Crystal  Symmetry  Case  Theory  Remark  Result  observed
TiO2  P42/mnm  on the lattice of SnO2  PBEsol  -  average nearest-neighbour interatomic distance 2.054 angstrom; mean bond length between the Ti site and its 6 nearest neighbours 2.067 angstrom  -
Fe3Ni3AlSb  Amm2  under biaxial strain of -0.75% in the (001) plane  PBE  -  average DOS within approximately ±0.2 eV of the Fermi level 0.758 states/eV per atom; spin polarization around the Fermi energy -26.30 %; maximum site-projected spin moment 2.015 μB  -
Co2ZrSi2  I4/mmm  uniaxially strained by -1.5% along [001]  PBE  -  volume 13 Å3/atom  -
fluorite-type Al2Cu  Fm-3m  -3% biaxial strain in the (001) plane  PBEsol+D3(BJ)  -  average DOS within approximately ±0.2 eV of the Fermi level 0.272 states/eV per atom; Fermi-surface average of vF 11.06 10⁵ m/s; E_strained − E_unstrained 17.77 meV/atom; mean in-plane stress (negative in compression) -6.318 GPa  -
Cu2InAlSe4  I-4  -  PBEsol  -  unit-cell parameter a 5.663 angstrom; length of lattice vector c 11.32 angstrom; ρ 5.350 g/cm³; average nearest-neighbour interatomic distance 2.423 angstrom; shortest Se–neighbor distance in the first coordination shell 2.391 angstrom; largest Se–ligand distance in the first coordination shell 2.605 angstrom  -
BaCuB2O5  C2  (001) biaxial strain, ε∥ = +4.5%, ε⊥ = 0  PBE  -  maximum site-projected spin moment 0.588 μB; E_strained − E_unstrained 24.26 meV/atom; mean in-plane stress (negative in compression) 6.156 GPa  -
Li18Ga5Si3  P3m1  -  r2SCAN  doubtful: it includes the strain energy of another functional's geometry  formation enthalpy -0.2 eV atom⁻¹  -
SrBiSi2  P4/mmm  at 0.5 GPa  PBE+SOC  -  average DOS within approximately ±0.2 eV of the Fermi level 0.600 states/eV per atom  -
ordered Cd0.5Zn0.5S  P3m1  under biaxial strain of -1.2% in the (10-10) plane  revPBE  -  hole conductivity effective mass (directional harmonic mean) 0.534 mₑ; E_strained − E_unstrained 1.949 meV/atom; mean in-plane stress (negative in compression) -1.114 GPa  -
rock-salt AlN  -  under biaxial strain of -2% in the (001) plane  PBEsol  without LO-TO splitting  maximum zone-center phonon frequency (no LO-TO splitting) 562 cm^-1  AlN (F-43m): highest zone-centre phonon = 646 cm⁻¹ (film, infrared spectroscopic ellipsometry)
Ca2In2O5  Ima2  -  HSE06@PBE  -  calculated Eg^dir 2.243 eV  -
Cu3PS3  R3c  -  PET-OMat-S (machine-learned potential)  without LO-TO splitting  maximum zone-center phonon frequency (no LO-TO splitting) 415 cm^-1  -
CoFe  P-6m2  under biaxial strain of -1% in the (0001) plane  PBE  -  unit-cell parameter a 2.474 angstrom; length of lattice vector c 4.234 angstrom; ρ 8.490 g/cm³; average nearest-neighbour interatomic distance 2.474 angstrom; shortest Fe–neighbor distance in the first coordination shell 2.474 angstrom; largest Fe–ligand distance in the first coordination shell 2.554 angstrom  unstrained CoFe (wairauite, Pm-3m): density = 8.2 g/cm³
Si2GeSn  P3m1  -  r2SCAN  -  formation enthalpy 0.1 eV atom⁻¹  -
HfZr2TiO8  C222  under biaxial strain of +3% in the (001) plane  r2SCAN  -  volume 14 Å3/atom  -
TbNi2Al3  P6/mmm  -  PBE  -  unit-cell parameter a 9.026 angstrom; length of lattice vector c 4.073 angstrom  a = 8.93, c = 3.972 Å (HoNi2.6Ga2.4 type)